When NbAl [Cmcm, no. 63] is calculated with DFT (r2SCAN), the near-Fermi-level density of states (DOS, window half-width ≈ 0.2 eV) is 0.301 states/eV per atom, the Fermi-surface average of v$_F$ is 4.950 10⁵ m/s, the ħω_p (directional average) is 3.632 eV and the orientation-averaged ρλ product is 21.13 10⁻¹⁶ Ω m². When CaIn$_3$Zn [I4mm, no. 107] is calculated with hybrid DFT (HSE06) (remark: doubtful: it includes the strain energy of another functional's geometry), the formation energy per atom is -0.29 eV per atom. When Hg$_5$Se$_4$Te [R3m, no. 160] is calculated with DFT (PBEsol), the G$_H$ is 13.96 GPa, the VRH-averaged elastic modulus E is 38.26 GPa, the elastic tensor component C$_{11}$ is 72.63 GPa, the elastic tensor component C$_{12}$ is 39.39 GPa, the elastic tensor component C$_{13}$ is 34.67 GPa and the elastic tensor component C$_{33}$ is 78.53 GPa. In experiments on K2SrTa2O7 (I4/mmm), the volume is 14.42 Å³/atom (diffraction). We ran DFT (PBEsol) on K$_2$SrTa$_2$O$_7$ [I4/mmm, no. 139] and found that its volume per atom is 14.3 Å³ per atom. We ran hybrid DFT (HSE06) on Na2CaHfTe4 [P2/m] and found that its minimum first-shell coordination distance d$_{min}$ of Te is 2.890 Å and its d$_{max}$ from Te to its first coordination shell is 3.361 Å. When Nb$_4$CP$_2$N [P-3m1, no. 164] is calculated with DFT (r2SCAN), the volume per atom is 13.6 Å³ per atom. When Cu$_5$Al$_3$ [Cmmm, no. 65] is calculated with rMS-RPBEl (remark: doubtful: it includes the strain energy of another functional's geometry), the formation energy per atom is -0.24 eV per atom. When K2AuI [Fm-3m] is calculated with DFT (PBEsol), the lowest zone-center optical phonon frequency (negative if imaginary) is 45.02 cm^-1, the average high-frequency dielectric constant is 4.463, the static refractive index n(0) averaged over directions is 2.112 and the n$_e$ − n$_o$ is 0.000. In the lab, MoSSe (Janus 2H-type monolayer, P3m1) shows a highest zone-centre phonon of 441 cm⁻¹ (monolayer, 298 K, Raman). We ran GFN1-xTB (tight binding) on MoSSe [Cm] (+1.5% biaxial strain in the (100) plane) (remark: doubtful: it relaxed to a cell whose proportions differ from the given one's by over 8%; without LO-TO splitting) and found that its highest optical phonon frequency at Γ is 362 cm^-1. When PbMg$_4$SeTe$_4$ [I4/mmm, no. 139] is calculated with hybrid DFT (HSE06), the calculated lowest direct band-gap energy E$_{dir}$ is 1.391 eV. We ran hybrid DFT (HSE06) on CuY3N [Pm-3m] (remark: without LO-TO splitting) and found that its highest optical phonon frequency at Γ is 359 cm^-1. We ran DFT (r2SCAN) on BaMn2BiAs [I4mm] (remark: not the ground state; doubtful: it relaxed to a cell whose proportions differ from the given one's by over 8%) and found that its formation energy per atom is -0.63 eV per atom. Experiment gives HfPd (Cmcm) a formation enthalpy of -134.8 kJ/mol (high-temperature mixing calorimetry at 1400 K). When HfPd [Cmcm, no. 63] is calculated with DFT (PBEsol), the formation energy per atom is -0.68 eV per atom. We ran rMS-RPBEl on Ti2Al [P63/mmc] and found that its volume per atom is 16.7 Å³ per atom. We ran DFT (r2SCAN) on HfS [I4$_1$md, no. 109] (-1% isotropic strain within the (001) plane) (remark: without LO-TO splitting) and found that its highest optical phonon frequency at Γ is 364 cm^-1. We ran DFT (r2SCAN) on CaMgAu$_2$Ga [I-4m2, no. 119] and found that its near-Fermi-level density of states (DOS, window half-width ≈ 0.2 eV) is 0.456 states/eV per atom, its ħω_p (directional average) is 5.886 eV, its basal-plane Drude plasma energy ħω_p is 6.002 eV, its c-axis Drude plasma frequency is 5.647 eV, its orientation-averaged ρλ product is 11.62 10⁻¹⁶ Ω m² and its bulk resistivity × MFP, basal plane is 10.76 10⁻¹⁶ Ω m². We ran DFT (PBEsol) on Cd$_3$In$_3$P$_3$Se$_2$S [Cm, no. 8] and found that its lowest zone-center optical phonon frequency (negative if imaginary) is 42.88 cm^-1. We ran DFT (r2SCAN) on Pb$_2$Cd$_2$S$_3$Se [R-3m, no. 166] (+1.2% [1-100]/[0001] shear strain) (remark: without LO-TO splitting) and found that its highest optical phonon frequency at Γ is 251 cm^-1. When CuAgSe4O10 [P-1] is calculated with PBEsol+DMFT, the maximum PM-phase persistent d-shell moment is 0.764 μ_B and the max. instantaneous d moment is 0.930 μ_B. When AlNH$_2$ [Cm, no. 8] (fixed GaNH$_2$ cell) is calculated with rev-vdW-DF2, the calculated band gap is 4.43 eV. Experiment gives unstrained V2AlC (211 MAX phase, P63/mmc) a resistivity of 25 μΩ cm (300 K). When V$_2$AlC MAX phase [P6$_3$/mmc, no. 194] (-1% isotropic strain within the (10-10) plane) is calculated with DFT (r2SCAN), the ρ(300 K) is 17.6 micro-ohm cm. We ran MS-PBEl on CsNaK$_2$I$_4$ [P2/m, no. 10] and found that its volume per atom is 49.7 Å³ per atom. We ran DFT-LDA on NaTi$_2$BiO$_6$ [R3, no. 146] and found that its volume per atom is 11.3 Å³ per atom. We ran PBEsol+D3(BJ) on Au2In2Se3S [Pm] (remark: doubtful: it relaxed to a cell whose proportions differ from the given one's by over 8%) and found that its lowest zone-center optical phonon frequency (negative if imaginary) is 34.02 cm^-1. When RbScGeCl6 [P312] is calculated with MACE-MPA-0 (machine-learned potential), the G$_H$ is 4.82 GPa, the VRH-averaged elastic modulus E is 12.91 GPa, the elastic tensor component C$_{11}$ is 27.84 GPa, the elastic tensor component C$_{12}$ is 16.77 GPa, the elastic tensor component C$_{13}$ is 9.12 GPa and the elastic tensor component C$_{33}$ is 11.77 GPa. We ran PET-MAD-S 1.6+D3(BJ) (machine-learned potential) on K$_5$AuI$_4$ [I4/mmm, no. 139] (remark: without LO-TO splitting) and found that its highest optical phonon frequency at Γ is 137 cm^-1. When RbMg$_4$P$_2$As [P4/mmm, no. 123] (ε_[100] = +1.2%, uniaxial) is calculated with hybrid DFT (HSE06), the c-axis lattice parameter is 10.43 Å, the density ρ is 2.610 g/cm3, the average nearest-neighbor distance ⟨d$_{NN}$⟩ is 2.727 Å, the minimum first-shell coordination distance d$_{min}$ of As is 2.771 Å, the d$_{max}$ from As to its first coordination shell is 2.784 Å and the mean strain normal to the load axis is -0.172 %. We ran CAM-B3LYP on CaVZnF$_6$ [P312, no. 149] (+1.2% isotropic strain within the (0001) plane) and found that its calculated band gap is 6.22 eV. Experimentally, unstrained MgO (Fm-3m) has a band gap of 7.8 eV (direct). When MgO [Fm-3m] (+2% uniaxial strain along [001]) is calculated with hybrid DFT (HSE06), the calculated band gap is 6.43 eV. When cubic spinel CdIn$_2$O$_4$ (ε$_{biax}$ = +2.4% in the (111) plane, all other strains zero) is calculated with DFT-LDA, the calculated band gap is 0.72 eV. When PbZnSe$_2$ [I-42d, no. 122] is calculated with PET-OMAD-S (machine-learned potential) (remark: doubtful: it relaxed to a cell whose proportions differ from the given one's by over 8%), the elastic tensor component C$_{11}$ is 97.81 GPa, the elastic tensor component C$_{12}$ is 55.44 GPa, the elastic tensor component C$_{13}$ is 34.47 GPa, the elastic tensor component C$_{33}$ is 22.58 GPa and the elastic tensor component C$_{44}$ is 10.27 GPa. When RbMoTeO$_6$ [P312, no. 149] (ε_[0001] = -0.5%, uniaxial) is calculated with DFT (r2SCAN), the near-Fermi-level density of states (DOS, window half-width ≈ 0.2 eV) is 0.206 states/eV per atom.